Calculations on calcium disilicide (CaSi2) in Pnma, #62 (cell parameters taken from BaSi2) with PBEsol yield a computed smallest direct gap of 0.994 eV.
With LDA, we obtain for Pb2Se2SnTe in I4/mmm, #139 a formation energy of -0.43 eV per atom.
With r2SCAN, we obtain for GeOSe in P213, #198 (cell parameters taken from ZrOSe) (remark: doubtful) a density of states within about 0.4 eV of the Fermi level of 0.122 states/eV per atom.
Calculations on CuGaW2O8 (copper gallium tungsten oxide) in C2/c, #15 with PBE0 yield a computed band gap of 2.46 eV.
With PBEsol, we obtain for PtPd2NiSi4 in Pm a density of states within about 0.2 eV of the Fermi level of 0.265 states/eV per atom.
With PBE, we obtain for AlAsGaN in R3m, #160 (ε_[0001] = +1%, uniaxial) a lattice constant a of 3.540 Å, a lattice constant c of 18.43 Å, a density of 4.623 g/cm³, a mean distance to the nearest neighbour of 2.116 Å, a shortest distance from Ga to its first shell of neighbours of 2.007 Å and a longest distance from Ga to its first shell of neighbours of 2.007 Å.
With PET-OMat-S (machine-learned potential), we obtain for intermetallic MnFe in P4/mmm, #123 (ε_biax = -3% in the (100) plane) an energy relative to the unstrained cell of 21.74 meV/atom and a mean in-plane stress, positive in tension of -10.05 GPa.
With PBEsol, we obtain for tellurium(VI) oxide (TeO3) in R-3c, #167 (ε_biax = -3% in the (0001) plane) a strain normal to the (0001) plane of 1.953 %.
With PBEsol, we obtain for K5AgSe3 (potassium silver selenide) in P-62m, #189 (remark: doubtful) a hole mass (harmonic mean over directions) of 4.178 m_e.
Calculations on Ru3Si (ruthenium silicide) in Fm-3m, #225 with r2SCAN yield a net magnetic moment of 0.76 μB per atom.
Calculations on Ge2Ir3SiTa3 in P-6, #174 with PBE yield a volume of 15.6 Å³ per atom.
With PBE, we obtain for CsCl-type YZn a density of states within about 0.2 eV of the Fermi level of 1.131 states/eV per atom and a mean Fermi velocity of 2.940 10⁵ m/s.
With PBE, we obtain for MgZnO2 in R3m (+1% biaxial strain in the (10-10) plane) a computed band gap of 1.56 eV. Experiment gives MgZnO2 (alloy, P63mc) a band gap of 4.5 eV (film).
With SevenNet-l3i5 (machine-learned potential), we obtain for NaAgNb2O6 in R3 a lowest optical phonon at the zone centre (negative if imaginary) of 62.27 cm⁻¹.
With PET-OMat-S (machine-learned potential), we obtain for MnFe3Co2Ni2 in Fmmm (-1% biaxial strain in the (001) plane) an energy relative to the unstrained cell of 2.147 meV/atom and a mean in-plane stress, positive in tension of -3.028 GPa.
With PET-OMat-S (machine-learned potential), we obtain for MnPtS2 in C2/m a shear modulus (Hill average) of 19.97 GPa, a Young's modulus (Hill average) of 55.09 GPa, a highest zone-centre vibration of the computed cell of 360.9 cm⁻¹, a Poisson's ratio (Hill average) of 0.379, a longitudinal speed of sound in a polycrystal of 3.774 km/s and a transverse speed of sound in a polycrystal of 1.665 km/s.
With PBE, we obtain for NiAs-type chromium monoantimonide a density of states within about 0.2 eV of the Fermi level of 0.525 states/eV per atom, a mean Fermi velocity of 4.975 10⁵ m/s, a spin polarisation near the Fermi level of 26.32 % and a largest spin moment on one atom of 3.214 μB. Experiment gives it an ordered moment of 2.84 μB (for Cr, 290 K).
With PET-OMat-S (machine-learned potential), we obtain for AlO6RuSb2 in C2/m, #12 a volume of 12.2 Å³ per atom.
With PBE, we obtain for BaMg2P2 in P-3m1 a density of 3.241 g/cm³, a mean distance to the nearest neighbour of 2.768 Å, a lattice constant a of 4.387 Å, a lattice constant c of 7.619 Å and a mean distance from the P site to its 4 nearest neighbours of 2.643 Å. When BaMg2P2 (P-3m1) is measured, a = 4.367 Å (powder, Guinier X-ray diffraction).
With PET-OMat-S (machine-learned potential), we obtain for hexagonal dipalladium silicide a volume of 14.4 Å³ per atom. Measurements on it find a volume of 13.94 Å³/atom (diffraction).
Calculations on CsBiTi2O6 in P4/mmm with PBE yield a formation energy of -2.27 eV per atom.
Calculations on GdPt4Ge12 (gadolinium platinum germanide) in Im-3, #204 with PBE+U yield a lattice constant a of 8.724 Å.
Calculations on a 2D slab of antimony sesquioxide (Sb2O3) with PBE0@PBE yield an electron affinity of 2.03 eV.
With PBE, we obtain for WMoN2 in C2/m (+1% uniaxial strain along [010]) (remark: doubtful: the average over energy may be far from the value at the Fermi level itself, and can even change the other way) a density of states within about 0.4 eV of the Fermi level of 0.460 states/eV per atom.
Calculations on Sn3SiC2 in P3m1 with r2SCAN yield a density of states within about 0.2 eV of the Fermi level of 0.261 states/eV per atom.
With PET-OMAD-S (machine-learned potential), we obtain for AgInCr2O8 (silver indium chromium oxide) in I-4, #82 (ε_biax = +0.8% in the (001) plane) a volume of 11.3 Å³ per atom.
Calculations on Al3B3N5P in P3m1, #156 with r²SCAN+D3(BJ) yield a hole mass (harmonic mean over directions) of 0.281 m_e.
With PBEsol, we obtain for N8O6ScSi6Y3 in Cm, #8 (ε_[100] = +1%, uniaxial) a lattice constant a of 10.73 Å, a lattice constant b of 10.68 Å, a lattice constant c of 4.833 Å, a density of 4.125 g/cm³, a mean distance to the nearest neighbour of 1.785 Å and a shortest distance from Y to its first shell of neighbours of 2.341 Å.
With PBE, we obtain for LuMg8Rb2Sb8Y in C2/m, #12 (ε_biax = +2% in the (001) plane) a computed band gap of 0.36 eV.
With PBEsol, we obtain for intermetallic TiTaNbCo9 in P4mm, #99 (ε_biax = +1.5% in the (110) plane) a volume of 11.6 Å³ per atom.
Calculations on CoNi3Si8 (cobalt nickel silicide) in Cmmm, #65 with PBE yield a density of states within about 0.4 eV of the Fermi level of 0.193 states/eV per atom.
With MACE-MPA-0 (machine-learned potential), we obtain for nickel hexathiohypodiphosphate (NiPS3) in C2/m, #12 (remark: doubtful: it includes the strain energy of another functional's geometry) a formation energy of -0.19 eV per atom.